Calculated properties

| Formula | Space group | Case | Functional | Remark | Result | experiment |
|---|---|---|---|---|---|---|
| Rb$_{2}$TlRuF$_{6}$ | Fm-3m | - | r2SCAN meta-GGA | - | net magnetic moment 0.10 μB/atom | - |
| Ir$_{3}$Au | P4/mmm | - | PET-OMat-S (machine-learned potential) | - | bulk modulus 253 GPa | - |
| In$_{7}$GaSe$_{4}$S$_{4}$ | P3m1 | - | HSE06+D3 | - | lattice constant a 3.911 Å; lattice constant c 33.73 Å; density 4.896 g/cm³; mean distance to the nearest neighbour 2.557 Å; shortest distance from Se to its first shell of neighbours 2.610 Å; longest distance from Se to its first shell of neighbours 2.613 Å | - |
| CaWO4 | I41/a | +6.75% shear strain between [110] and [001] | HSE06 hybrid DFT | - | theoretical smallest direct gap 5.572 eV; median energy of the optical transitions 10.05 eV | - |
| SmNiRuGe2 | I-4m2 | at 4.5 GPa | DFT (PBEsol) | - | change in volume -3.469 % | - |
| C6H5BrN2 | P-1 | at 2 GPa | r2SCAN+D4 | - | volume 10.6 Å³/atom | - |
| Cd2Sn2PSb3 | C2 | - | DFT (PBEsol) | - | volume 31.7 Å³/atom | - |
| PbHg$_{2}$STe$_{2}$ | Imm2 | at the lattice parameters of PbCd$_{2}$STe$_{2}$ | DFT (PBEsol) | doubtful | mean electron effective mass 0.19 m_e | - |
| BaSrMg$_{5}$Cd$_{5}$ | Pmmm | - | AM05 | - | theoretical band gap 0.00 eV | - |
| TaSn$_{2}$ | Fddd | - | DFT (PBEsol) | - | density of states within about 0.4 eV of the Fermi level 0.506 states/eV per atom; shear modulus (Hill average) 56.93 GPa; Young's modulus (Hill average) 146.6 GPa; Poisson's ratio (Hill average) 0.287; longitudinal speed of sound in a polycrystal 4.244 km/s; transverse speed of sound in a polycrystal 2.318 km/s | - |
| Hf$_{3}$Zr$_{2}$MnGaSb$_{2}$ | Amm2 | ferromagnetic (001) planes stacked antiferromagnetically | HSE06 hybrid DFT | - | volume 21.5 Å³/atom | - |
| VNb2Mo4 | R3m | - | HSE06 hybrid DFT | - | formation energy 0.32 eV/atom | - |
| chalcopyrite magnesium silicon phosphide | - | uniaxially strained by +1% along [100] | DD-PBE0 | - | theoretical band gap 1.87 eV | unstrained MgSiP2 (chalcopyrite, I-42d): band gap 2.03 eV (298 K, pseudodirect, E perpendicular to c, photoconductivity) |
| Ir$_{6}$LiAl$_{5}$ | Cmmm | under uniaxial strain of +1.5% in the [001] direction, other dimensions fixed | r2SCAN meta-GGA | doubtful | energy relative to the unstrained cell 3.618 meV/atom | - |
| ZrTi3Se12 | Cm | -1% uniaxial strain along [100] | r2SCAN+D3(BJ) | - | energy relative to the unstrained cell 0.788 meV/atom; uniaxial stress, positive in tension -1.024 GPa | - |
| SrSn2Se3 | Immm | - | DFT (PBEsol) | - | mean electron effective mass 0.14 m_e | - |
| BaZnO$_{2}$ (barium zincate) | P3$_{1}$21 | uniaxially strained by +1% along [0001] | HSE06 hybrid DFT | - | volume 16.9 Å³/atom | unstrained BaZnO2 (P3121): volume 17.00 Å³/atom (diffraction) |
| BaPdF$_{5}$ | Immm | (001) biaxial strain, ε = +1% | MACE-MPA-0 (machine-learned potential) | - | volume 20.2 Å³/atom | - |
| PbBeZn$_{2}$Te$_{4}$ | P3m1 | - | HSE06 hybrid DFT | - | formation energy -0.42 eV/atom | - |
| CaNiSn | P4/nmm | uniaxially strained by -1% along [001] | r2SCAN meta-GGA | - | density of states within about 0.2 eV of the Fermi level 0.700 states/eV per atom; energy relative to the unstrained cell 0.691 meV/atom; uniaxial stress, positive in tension -0.825 GPa | - |
| HgPb$_{3}$Se$_{2}$Te$_{2}$ | Cmmm | - | GFN1-xTB (tight binding) | - | lowest optical phonon at the zone centre (negative if imaginary) -35.82 cm⁻¹ | - |
| Zr$_{3}$Ta$_{5}$N$_{6}$ | C2/m | - | DFT (PBEsol) | - | formation energy -1.25 eV/atom | - |
| delafossite PdCoO2 | R-3m | +2% uniaxial strain along [0001], other dimensions held | r2SCAN+SOC | - | density of states within about 0.2 eV of the Fermi level 0.139 states/eV per atom | - |
| CO$_{2}$ (carbon dioxide) | P4$_{2}$/mnm | at 1 GPa | DFT-LDA | - | mean electron effective mass 1.08 m_e | - |